First-principles data

HSE06 predicts that trigonal silver selenide (P-3m1, no. 164) has a volume of 21.0 Å^3/atom. Experiment gives Ag2Se (P212121) a volume of 19.80 Å³/atom (diffraction).
HSE06 predicts that tetragonal WNb2Si2 (P4/mbm, no. 127) has an E_form of -0.58 eV per atom.
HSEsol predicts that BaCa4Cd (P4/mmm) (+3% biaxial strain in the (001) plane) has a calculated E_g of 0.00 eV.
PET-OMAD-S (machine-learned potential) gives YAg (Pm-3m) a longitudinal wave speed c_L in a polycrystal of 3.834 km/s, a transverse wave speed c_T in a polycrystalline solid of 1.971 km/s and a Debye temperature Θ_D from the average sound velocity of 231.2 K.
HISS predicts that rhombohedral P4Te3 (R-3m, no. 166) (at p = 1.5 GPa) has a calculated E_g of 0.00 eV.
vdW-DF2 predicts that tetragonal B2NP (P-4m2, no. 115) has an elastic stiffness constant C13 of 90.81 GPa, an elastic stiffness constant C33 of 455.5 GPa, an elastic stiffness constant C44 of 183.3 GPa, a Poisson's ratio (Voigt–Reuss–Hill average) of 0.149, a H_V (empirical estimate) of 28.58 GPa and a longitudinal wave speed c_L in a polycrystal of 12.22 km/s.
EV93 gives Nb2MoO8 (P1) a harmonic average of the effective mass of holes over crystal directions of 2.159 mₑ.
LDA gives hexagonal molybdenum ditelluride a volume of 24.1 Å^3/atom. When MoTe2 (P63/mmc) is measured, the volume is 24.96 Å³/atom (diffraction).
HSE06 gives SrCaMgAsBi (Cmc21) a calculated E_g of 1.33 eV.
mBJ gives monoclinic Mg4VSbAs6 (Cm, no. 8) a calculated E_g of 0.29 eV.
r²SCAN predicts that orthorhombic yttrium scandate (Imma, no. 74) (at p = 10 GPa) has a minimum optical phonon frequency ω_min at the Γ point (imaginary modes negative) of -114.7 1/cm, a mean high-frequency relative permittivity of 4.376 and an orientationally averaged refractive index in the long-wavelength limit of 2.092.
HSE06 predicts that orthorhombic ZrNbWPd (Immm, no. 71) (ε_[010] = +2%, uniaxial) (remark: without LO-TO splitting) has a top zone-centre optical mode of 245 1/cm.
HSE12s predicts that trigonal Ba3HfTi2O9 (P-3m1, no. 164) has a calculated E_g of 4.01 eV.
OFR2 gives MgSc2Sn (P4/mmm) a volume of 21.8 Å^3/atom.
r²SCAN gives tetragonal Hf3FeAl4 (P4/mmm, no. 123) (remark: without LO-TO splitting) a top zone-centre optical mode of 412 1/cm.
SevenNet-l3i5 (machine-learned potential) predicts that In2GaAlSbAs2P (Cm) has a volume of 27.5 Å^3/atom.